Simulation summary

Formula & Symmetry & Case & measured & Theory & Remark & Result \\
\hline
3R β-CuCNS & R3m & - & - & LDA & - & formation energy per atom 0.1 eV atom⁻¹ \\
L10 CdPt & - & - & - & r2SCAN & doubtful & ω_max(Γ) of the simulation cell 168.1 1/cm \\
TaCr2Mn intermetallic & F-43m & biaxial ε∥ = +1.2%, (111) plane & - & PET-OMat-S (machine-learned potential) & - & lowest zone-center optical phonon frequency (negative if imaginary) 214.5 1/cm \\
TaWMo2N4 & P-3m1 & at 3 GPa & - & LDA & - & mean atomic volume 10 Å³ per atom \\
GeSi2 & P3m1 & uniaxial [0001] strain of +2.4% & - & MS1 & - & mean atomic volume 21 Å³ per atom \\
beta-copper gallium oxide & - & - & band gap 1.47 eV (powder, diffuse reflectance absorption edge) & HSE06 & - & calculated min. direct gap 1.318 eV \\
ScPdCuSn intermetallic & F-43m & - & - & r2SCAN & - & average DOS within approximately ±0.2 eV of the Fermi level 0.340 states/eV per atom; average Fermi velocity 5.668 10⁵ m/s; direction-averaged Drude plasma frequency 4.280 eV; bulk resistivity × MFP, directional mean 16.14 10⁻¹⁶ Ω m² \\
CaPbHf2O6 (calcium lead hafnium oxide) & Imm2 & - & - & PBEsol & doubtful: two programs disagree under PBEsol & lowest zone-center optical phonon frequency (negative if imaginary) -46.74 1/cm \\